First-principles data

TiV2Tc2 (space group I4/mmm), (107) face by DFT-r2SCAN => work function 4.38 eV
KNb5O13 (space group Fmmm), spin polarization neglected by DFT-r2SCAN => volume 15.4 Å³ per atom; vs experiment: KNb5O13 (Pbcm): volume = 13.42 Å³/atom (150 K, diffraction)
TaNiGe (space group F-43m) by DFT-r2SCAN => density 11.18 g/cm³, cohesive energy 5.74 eV/atom, states at Fermi level 0.682 per eV per atom
Th(CO3)(OH)2 (space group P21) by r²SCAN+rVV10 => formation energy -2.24 eV per atom
Mg3ZnSe4 (space group I-42m) by r²SCAN+rVV10 => electrons' least distance to the next band, among the states near their edge 0.66 eV, electron mass in the lightest direction 0.20 mₑ, electron mass in the heaviest direction 0.21 mₑ, distance from the electrons' edge to the other spin's 0.00 eV, electrons' distance to the next band at their edge 0.73 eV, holes' least distance to the next band, among the states near their edge 0.00 eV
RbCa2Th2Ti4VO16 (space group C2/c) by DFT-r2SCAN => bulk modulus 113 GPa
Li2ThN2 (space group P-3m1) by DFT-HSE06 => calculated least direct gap 3.46 eV, calculated band gap with spin-orbit coupling 3.17 eV
Ta2Co3Si (space group P63/mmc), (20-21) surface by DFT-r2SCAN => surface energy 2.85 J/m²
InSbS3 (space group Pnma) by HSE06+D3 => volume 22.5 Å³ per atom
NiPt3Al4 (space group R3) by DFT-r2SCAN => volume 14.0 Å³ per atom
Hg3CdSn4(BO3)8 (space group R-3) by r²SCAN+rVV10 => volume 10.8 Å³ per atom
USbSe (space group P4/nmm) by DFT-r2SCAN (remark: the magnetic order is undecided) => magnetic moment 0.94 μB per atom; vs experiment: saturation moment per atom = 0.56 μB (5 K, spontaneous moment from easy-axis magnetisation)
Ba5(AsO4)3F (space group P63/m) by an optimally tuned hybrid (PBE-based) => tuned share of exact exchange at short range 30.0 %, spread of the Wannier function that it's tuned on 2.10 Å²
KCa23Zr3TaO32 (space group Amm2) by r²SCAN0 => density 3.69 g/cm³, energy above competing phases 21 meV/atom
KPd2 (space group P63/mmc) by DFT-r2SCAN => density 6.91 g/cm³, energy above competing phases 38 meV/atom, cohesive energy 3.03 eV/atom, states at Fermi level 0.82 per eV per atom
Na2Mn3O7 (space group P-1) by r²SCAN+U => formation energy -1.95 eV per atom
Cu13O12(O2) (space group P-1) by r²SCAN+U+rVV10 => lowest optical vibration at Γ 26 cm⁻¹, highest vibration at Γ, without the longitudinal shift 803 cm⁻¹
CsSc2PaS4 (space group P-6m2) by DFT-r2SCAN (remark: the magnetic order is undecided) => magnetic moment 0.19 μB per atom
BaHf6N8 (space group P-31m), (0001) face by DFT-r2SCAN => surface energy 0.63 J/m²
Ti2Al5Ge (space group Cmmm) by DFT-PBEsol => magnetic moment 0.00 μB per atom
CdBe3S4 (space group P21) by r²SCAN+rVV10 => magnetic moment 0.00 μB per atom
CsRbC2O4 (space group Pnma) by r²SCAN+rVV10 => bulk modulus 33 GPa
BaInGe4N7 (space group P63mc) by DFT-r2SCAN => electronic permittivity by r2SCAN 5.65
MoSn16Ge15Si31As (space group P1) by DFT-r2SCAN => volume 24.2 Å³ per atom